Simulation summary

formula; space group; case; method; computed band gap [eV]; expt.
Mg2Cd4SeTe5; P3m1; -; WC; 0.5; -
Ga3In2As2Sb3; Imm2, no. 44; -; HSE06; 0.3; -
AlW4MgC2; P-6m2, no. 187; -; HSE06; 0.0; -
Al3PAs2; P3m1, no. 156; same cell size and shape as Al3PSb2; HSE06; 1.7; -
gallium(II) sulfide (GaS); R-3m, no. 166; -1% strain applied along the [11-20] axis; HSE06+D3(BJ); 2.4; GaS (3-layer polytype, R-3m): band gap 2.55 eV (film, room-temperature photoluminescence)
AlBNP; Pmm2, no. 25; -; HISS+SOC; 0.0; -
AcCsSeS; P2/m, no. 10; -; TASK; 4.1; -
PbSi3C3Sn; Pm, no. 6; +1% isotropic strain within the (001) plane; HSE06; 0.0; -
Cu2AuPSe4; I-42m, no. 121; -; HSEsol; 0.9; -
SrRu2O6; P-31m; -1.6% biaxial strain in the (10-10) plane; GAM; 0.0; unstrained SrRu2O6 (P-31m): band gap 0.4 eV (single crystal, 10 K, Ru L3 RIXS)
Al2B3N5; Imm2, no. 44; -2% isotropic strain within the (001) plane; B1WC; 4.1; -
AlBaGeF; P4/nmm, no. 129; -; LDA; 0.0; -
MnScNa2Se4; P2/m, no. 10; -; HSE06; 0.0; -
ZnLiKO2; P3m1, no. 156; -; PBEsol; 1.8; -
GaKH2; Cmcm, no. 63; -; HSE06; 1.7; -
ZrScN; P-6m2, no. 187; +0.75% isotropic strain within the (11-20) plane; HSEsol; 0.0; -